Computed values

formula; symmetry; system; expt.; method; ionization potential [eV]
SnO2; Pbca; (010) surface, 4.8 Å film; SnO2 (rutile, P42/mnm): ionisation energy 8.5 eV; DFT (r2SCAN); 8.6
indium monotelluride (InTe); P6₃/mmc; 2D sheet, 3L; -; PBE+D3(BJ); 4.9
indium scandium nitride (InScN₂); Cm; (010)-oriented surface, 8.9 Å thick film; -; PBE0; 5.4
potassium yttrium tetrafluoride (KYF₄); -; slab cut parallel to the (11-20) plane, ≈8-Å-thick layer with the outermost K substituted by Cs, indices in the ordered crystal's lattice basis; -; DFT (LDA); 7.7
tolbachite (copper(II) chloride); -; 2D sheet, 4L; -; PBE+D3(BJ); 6.6
arsenic telluride (As₂Te₃); C2/m; 2D sheet, 3L; -; DFT (LDA); 5.0
SnSi; Pmma; (100) surface, 6.4 Å film, hydrogen-capped; -; DFT-PBE; 3.9
stishovite (silica); P4₂/mnm; (001)-oriented surface, 4.0 Å thick film; SiO2 (amorphous): ionisation energy 9.4 eV; DFT-PBEsol; 6.9
magnesium tantalate (MgTa₂O₆); P4₂/mnm; (100)-oriented surface, 9.5 Å thick film; -; HSE06@PBE; 9.3
SnGe; P-3m1; (10-10) surface, 3.7 Å film, hydrogen-capped; -; rev-vdW-DF2; 4.2
PtSnS₂Se₂; P2/m; 2D sheet, 2L; -; DFT (LDA); 5.8
cadmium zinc oxide (CdZnO₂); Pmn2₁; (100)-oriented surface, 5.1 Å thick film; -; PBEsol+D3(BJ); 5.6